Simulation summary

Task: estimate the HSE06 with spin-orbit coupling result for orthorhombic AgNbO3 in Pbcm (single point on the r2SCAN geometry).
Answer: calculated band gap 3.12 eV
In experiments on it, the optical gap is 2.8 eV (roughly, at an unstated temperature, by optical absorption, on a polycrystal).

Task: estimate the PBE+U result for Fe2GeO4 in Fd-3m.
Answer: spin moment of Fe 3.46 μB
Measurements on it find an ordered moment of 3 μB (for Fe, give or take 0.1, in a non-coplanar order with six propagation vectors, by neutron diffraction, on a single crystal).

Task: estimate the hybrid DFT (HSE06) result for hexagonal Ti2AlN in P6_3/mmc.
Answer: Debye temperature 779 K
As measured, it has a Debye temperature of 600 K (211 MAX phase, diffraction).

Task: estimate the DFT-PBEsol result for rock-salt EuSe in Fm-3m (remark: the same as without the splitting, since it is a metal in PBEsol).
Answer: highest phonon at Γ with LO-TO splitting 150 cm⁻¹
Measurements on it find a zone-centre LO phonon of 182 cm⁻¹ (cubic, 300 K, IR measurement).

Q: What does AM05 give for cubic TiRh3 in Pm-3m?
A: The volume is 13.7 Å³/atom.
In experiments on it, the volume is 13.96 Å³/atom (diffraction).

Q: What does RPBE give for MoPt2-type VPt2 in Immm?
A: The volume is 15.0 Å³/atom.
When it is measured, the volume is 14.39 Å³/atom (diffraction).

Q: What does RPBE give for skutterudite IrSb3?
A: The volume is 26.4 Å³/atom.
In experiments on it, the volume is 24.73 Å³/atom (diffraction).

Task: estimate the B3LYP result for hexagonal WB4 in P6_3/mmc.
Answer: volume 8.4 Å³/atom

Task: estimate the BLYP result for ε-Cu3Sn in Cmcm.
Answer: formation energy 0.11 eV/atom
In the lab, Cu3Sn (orthorhombic Cu3Ti type, Pmmn) shows a formation enthalpy of -32.8 kJ/mol.

Task: estimate the PBE+D3 result for rutile MnF2 in P4_2/mnm (remark: D3 may have made this false; the highest of several in any direction).
Answer: LO phonon at Γ 467 cm⁻¹

Task: estimate the PBE0 result for orthorhombic Ba2YInSe5 in Cmc2_1.
Answer: volume 30.3 Å³/atom
Measurements on it find a volume of 29.37 Å³/atom (153 K, diffraction).

Task: estimate the revPBE+D3 result for BIBO (BiB3O6).
Answer: calculated band gap 3.85 eV
When it is measured, the band gap is 4.55 eV (single crystal).

Task: estimate the r2SCAN+rVV10 result for orthorhombic KV4O10 in Cmcm.
Answer: volume 13.0 Å³/atom
In experiments on it, the volume is 13.26 Å³/atom (diffraction).

Task: estimate the revTPSS result for orthorhombic Ca2CuO3 in Immm.
Answer: lattice constant a 3.246 Å, lattice constant b 3.797 Å and lattice constant c 12.129 Å
Experimentally, it has a = 3.259, b = 3.779, c = 12.239 Å (diffraction, on the paper's own axes).

Q: What does DFT-PBEsol give for ScSI in Pmmn?
A: The lattice constant a is 3.854 Å, the lattice constant b is 5.044 Å and the lattice constant c is 9.065 Å.

Q: What does revPBE give for rutile-type NiF2?
A: The longitudinal speed of sound is 5.72 km/s, the transverse speed of sound is 2.97 km/s and the Debye temperature is 425 K.
When it is measured, the longitudinal speed of sound is 6.147 km/s (rutile, 300 K, isotropic Hill average from single-crystal elastic constants, ultrasonic pulse), the transverse speed of sound is 3.088 km/s (rutile, 300 K, isotropic Hill average from single-crystal elastic constants, ultrasonic pulse) and the Debye temperature is 459 K (single crystal, from elastic constants).

Q: What does hybrid DFT (HSE06) give for orthorhombic perovskite LaScO3?
A: The calculated least direct gap is 5.87 eV.
In experiments on LaScO3 (Pnma), the band gap is 6.0 eV (onset of optical conductivity).

Task: estimate the MS2 result for chalcopyrite CdSnAs2 in I-42d.
Answer: bulk modulus 52 GPa

Q: What does BEEF-vdW give for triclinic NaYbP2S6 in P-1?
A: The magnetic moment is 0.10 μB/atom.

Task: estimate the PBE+U result for LiMgVO4 in Cmcm.
Answer: volume 11.1 Å³/atom
As measured, it has a volume of 10.80 Å³/atom (293 K, diffraction).

Task: estimate the optB88-vdW result for Heusler Co2TiSn.
Answer: formation energy -0.36 eV/atom
As measured, it has a formation enthalpy of -154 kJ/mol (powder, 298 K, high-temperature direct synthesis calorimetry).

Task: estimate the r2SCAN0 result for pyrochlore La2Hf2O7 in Fd-3m (remark: the highest polar mode's).
Answer: TO phonon at Γ 512 cm⁻¹

Task: estimate the r2SCAN+rVV10 with independent particles and HSE06's gap, where absorption reaches 1 per μm result for ZrSeS in P3m1 (on the r2SCAN+rVV10 structure) (remark: by direct transitions alone, 0.73 eV above the indirect gap).
Answer: calculated optical gap 2.05 eV
Experimentally, ZrSeS (alloy, P-3m1) has a band gap of 1.32 eV (optical absorption).

Q: What does rVV10 give for alpha-As2Te3 in C2/m?
A: The bulk modulus is 28 GPa.
As measured, it has a bulk modulus of 24 GPa (powder, high-pressure X-ray diffraction).

Q: What does PBE+D3 give for NaCl?
A: The isotropic shear modulus is 16.7 GPa, the isotropic Young's modulus is 41.7 GPa, the isotropic Poisson's ratio is 0.250, the elastic constant C11 is 61.6 GPa, the elastic constant C12 is 11.0 GPa and the elastic constant C13 is 11.0 GPa.
Measurements on it find a shear modulus of 15 GPa (300 K), a Young's modulus of 40 GPa (rock salt), a Poisson's ratio of 0.252 (halite), a C11 of 49 GPa (rock-salt, 298 K) and a C12 of 12.3 GPa (adiabatic).

Q: What does BLYP give for YAG (Y3Al5O12) in Ia-3d (remark: of the electrons alone, at long wavelengths)?
A: The refractive index is 1.88 and the birefringence is 0.000.
When Y3Al5O12 (Ia-3d) is measured, the refractive index is 1.82 (garnet, at 800 nm, 300 K).

Task: estimate the revPBE+D3 result for YbAs in Fm-3m.
Answer: volume 23.0 Å³/atom
Experiment gives it a volume of 23.12 Å³/atom (diffraction).

Task: estimate the r2SCAN+U+rVV10 result for orthorhombic VOCl in Pmmn.
Answer: volume 16.4 Å³/atom
Measurements on VOCl (Pmmn) find a volume of 16.44 Å³/atom (diffraction).

Q: What does LAK give for cubic perovskite SrTiO3 (remark: the highest polar mode's)?
A: The TO phonon at Γ is 532 cm⁻¹.

Task: estimate the DFT (r2SCAN) result for joegoldsteinite (MnCr2S4).
Answer: calculated least direct gap 1.50 eV

Task: estimate the DFT (r2SCAN) result for KH3Se2O6 in Pbcn.
Answer: formation energy -1.10 eV/atom
When it is measured, the formation enthalpy is -1329.1 kJ/mol (polycrystal, 298.15 K, solution calorimetry).

Q: What does B3LYP give for tetragonal Cs2Ag2TiS4 in P4_2/mcm?
A: The formation energy is -1.21 eV/atom.